DFT results

According to r²SCAN+D3(BJ), Cd at the Ga position in GaBP<sub>2</sub> [#160] (1 in every 7 substituted) has a unit-cell edge length a of 3.497 Å, a cell parameter along the c axis of 17.86 Å, an average distance from the dopant site to its 4 nearest neighbors of 2.400 Å and an atomic volume change ΔΩ/Ω<sub>0</sub> of 0.897 %.
According to PW91, Al<sub>4</sub>Co<sub>3</sub> [#12] has a density of states within about 0.2 eV of the Fermi energy of 0.878 states/eV per atom.
According to PBEsol, the In<sub>3</sub>PAsSb (010) surface [#8] (film 4.4 angstroms in thickness) has an EA of 3.63 eV.
According to r2SCAN, a neutral Sb vacancy in Na3As-type Na<sub>3</sub>Sb (24 atoms per supercell) has a mean outward displacement of first-shell atoms from the defect site of 0.074 Å and a max. displacement of host atoms of 0.471 Å.
According to PBEsol, Mo<sub>3</sub>TiC<sub>2</sub>Si<sub>2</sub> [#156] has a density of states within about 0.4 eV of the Fermi energy of 0.542 states/eV per atom.
At the PBEsol level, In at the Sn position in SnSi<sub>2</sub>O<sub>6</sub> [#5] (1 in every 4 substituted) shows a computed width of the largest electronic gap close to E<sub>F</sub> of 3.180 eV and a computed ε(lowest unoccupied) − ε(highest occupied) of 0.000 eV.
At the LDA level, a slab cut parallel to the (110) plane of Nb (roughly 9 Å in thickness, outermost Nb sites occupied by Ag) shows a density of states within about 0.2 eV of the Fermi energy of 1.029 states/eV per atom.
At the HSE06 level, a neutral Mo vacancy in MoWS<sub>2</sub>Se<sub>2</sub> [#187] ((0001) biaxial strain ε = -1.5% (indexed on the ordered crystal's axes), 24 atoms per cell) shows a computed ε(lowest unoccupied) − ε(highest occupied) of 0.173 eV.
Experimentally, MoWS4 (alloy, P63/mmc) has an optical gap of 1.87 eV (1 layer, reflectance contrast at room temperature). According to HSE06@PBE, a two-dimensional crystal of MoWS<sub>4</sub> [#8] (2 ML) has a computed electronic band gap of 1.78 eV.
When SiO2 (quartz, P3121) is measured, the mean surface energy is 0.78 J/m² (powder). According to r2SCAN, the (0001) surface of quartz (SiO<sub>2</sub>) [#154] (film 16.3 angstroms in thickness) has a γ<sub>surf</sub> of 2.57 J/m^2.
At the BLYP level, the Al<sub>2</sub>CuRu (110) surface [#123] (film 8.6 angstroms in thickness) (remark: doubtful: it includes the strain energy of another functional's geometry) shows a γ<sub>surf</sub> of 1.09 J/m^2.
When CdS (phase not stated) is measured, the ionisation energy is 7.26 eV (photothreshold). At the PBEsol level, the CdS (10-10) surface [#186] (film 7.3 angstroms in thickness) shows an E<sub>vac</sub> − E<sub>VBM</sub> of 5.88 eV.